Calculated properties

[MS2] TaW₂MoN₄ (Amm2, orthorhombic): DOS within ~0.2 eV of EF = 0.426 states/eV per atom
[PET-OMat-S (machine-learned potential)] Ga5AlP6 (Pm), +3% biaxial strain in the (001) plane: volume per atom = 21.9 A^3/atom
[MACE-MPA-0 (machine-learned potential)] MnP-type FeP: volume per atom = 10.6 A^3/atom [observed: volume 11.80 Å³/atom (diffraction)]
[GFN1-xTB (tight binding)] wurtzite InN (P63mc), -3% biaxial strain in the (10-10) plane, other dimensions held (remark: without LO-TO splitting): highest optical phonon frequency at Γ = 462 cm⁻¹ [observed: InN (F-43m): highest zone-centre phonon 457 cm⁻¹ (film, Raman scattering)]
[PET-OMat-S (machine-learned potential)] MoWO6 (P4mm), -1.2% uniaxial strain along [110]: volume per atom = 14.2 A^3/atom
[PET-OMAD-S (machine-learned potential)] Ge₅Si₁₁ (Pm, monoclinic): volume per atom = 20.8 A^3/atom
[DFT-PBEsol] InAlS3 (C2/m): density = 3.846 g cm⁻³, mean nearest-neighbour distance = 2.399 Å, a-axis lattice constant = 15.50 Å, unit-cell parameter b = 3.740 Å, c lattice constant = 7.278 Å, interaxial angle β in the conventional cell = 103.1 °
[PBE+U] Sr₃CrO₅ (I4/mcm, tetragonal): volume per atom = 15.4 A^3/atom
[DFT (r2SCAN)] CaSrTi2O6 (Pmm2), -1.5% biaxial strain in the (001) plane, other dimensions held (remark: doubtful): harmonic average of the effective mass of holes over crystal directions = 1.231 mₑ
[PET-OMat-S (machine-learned potential)] Ga₅AlN₆ (P31m, trigonal): formation energy per atom = -0.68 eV per atom
[DFT-PBEsol] WMoSe₄, sheet, in-plane strain: +1%, biaxial: ionization energy = 5.30 eV
[PET-OMAD-S (machine-learned potential)] Nb₆As₅P (C2, monoclinic), +3% (001) biaxial strain: strain-induced change in total energy = 30.11 meV per atom, mean biaxial stress (tension positive) = 8.986 GPa
[DFT-PBEsol] Hf₃W₂Si₃ (P6₃/mcm, hexagonal): density = 12.55 g cm⁻³, mean nearest-neighbour distance = 2.643 Å, a-axis lattice constant = 7.620 Å, c lattice constant = 5.196 Å, mean distance between the hafnium site and the 15 closest atoms = 3.059 Å
[DFT-PBEsol] TaW₂O₈ (Amm2, orthorhombic): DOS within ~0.4 eV of EF = 0.196 states/eV per atom
[GFN1-xTB (tight binding)] SC16 GaAs (Pa-3): calculated Vickers hardness (empirical relation) = 4.871 GPa, longitudinal sound velocity vl (polycrystalline) = 4.212 km s⁻¹, polycrystalline shear wave velocity = 2.437 km s⁻¹, ΘD (elastic) = 286.9 K [observed: GaAs (F-43m): Knoop hardness 7.35 GPa (Knoop microindentation), transverse speed of sound 3.35 km/s (single crystal, 300 K, piezoelectrically active shear mode); GaAs (cubic, F-43m): longitudinal speed of sound 5.2 km/s; GaAs (zincblende, F-43m): Debye temperature 355 K]
[DFT-PBEsol] CdZn3O4 (Cm), +1.2% biaxial strain in the (001) plane: d_max from Zn to its first coordination shell = 2.026 Å, perpendicular strain ε⊥ along the (001) normal = -1.552 %
[DFT (r2SCAN)] HfWO₄ (P4/mmm, tetragonal) (remark: doubtful: it includes the strain energy of another functional's geometry): formation energy per atom = -2.67 eV per atom
[hybrid DFT (HSE06)] Cd₂SeTe (P3m1, trigonal), +1.5% (0001) biaxial strain: calculated smallest valence-to-conduction band gap at the same k-point = 1.056 eV
[DFT-PBEsol] Sr₂TiRuO₆ (I4/m, tetragonal), -0.8% (001) biaxial strain (remark: doubtful: the run may have ended in a false, metastable or unconverged electronic or spin state): magnetic moment = 0.00 μ_B/atom
[DFT (LDA)] rhombohedral Al₄C₃, +3% (0001) biaxial strain, out-of-plane dimension fixed (remark: doubtful): electron effective mass = 0.32 mₑ
[DFT (LDA)] AgCuPdSn (F-43m) (remark: doubtful: it includes the strain energy of another functional's geometry): formation energy per atom = -0.14 eV per atom
[PET-OMat-S (machine-learned potential)] CuGaSSe (Cc), +0.75% biaxial strain in the (001) plane: volume per atom = 20.9 A^3/atom
[DFT-PBEsol] Sn₅SiGe₆ (P3m1, trigonal), -3% (112̄0) biaxial strain, out-of-plane dimension fixed: mean biaxial stress (tension positive) = -4.376 GPa
[DFT-PBEsol] LaScSi₂O₇ (C2, monoclinic), at 4 gigapascals: electron effective mass = 2.00 mₑ
[hybrid DFT (HSE06)] Cd₃SSeTe (P3m1, trigonal): calculated smallest valence-to-conduction band gap at the same k-point = 0.820 eV
[GFN1-xTB (tight binding)] Ga4AlP5 (I-4): volume per atom = 22.3 A^3/atom
[DFT-PBE] B2 PtMn (Pm-3m), at 10 GPa: DOS within ~0.2 eV of EF = 0.710 states/eV per atom, spin polarization P close to the Fermi level = -48.88 %, largest on-site spin moment = 3.738 μB [observed: PtMn (P4/mmm) at ambient pressure: ordered moment 4.3 μB (for Mn, neutron diffraction)]
[DFT (LDA)] 2H-CuGaO₂, +1.6% (0001) biaxial strain: strain-induced change in total energy = 4.496 meV per atom, mean biaxial stress (tension positive) = 4.673 GPa
[optB88-vdW] WS₃ (Pm3̄m, cubic), +2.4% (111) biaxial strain: mean biaxial stress (tension positive) = 2.474 GPa
[DFT-PBEsol] HfTi₂N₃ (P3̄m1, trigonal), uniaxial strain ε = -0.5% along [0001]: a-axis lattice constant = 3.063 Å, c lattice constant = 7.386 Å, density = 8.750 g cm⁻³, mean nearest-neighbour distance = 2.142 Å, d_min(N–first shell) = 2.116 Å, d_max from N to its first coordination shell = 2.197 Å
[PET-OMat-S (machine-learned potential)] ZrTiN₂ (Pmmn, orthorhombic): formation energy per atom = -1.75 eV per atom
[HSE06@PBE] Mg₂GeSiO₆ (R3, rhombohedral), -3.6% (0001) biaxial strain, out-of-plane dimension fixed: calculated Eg = 7.44 eV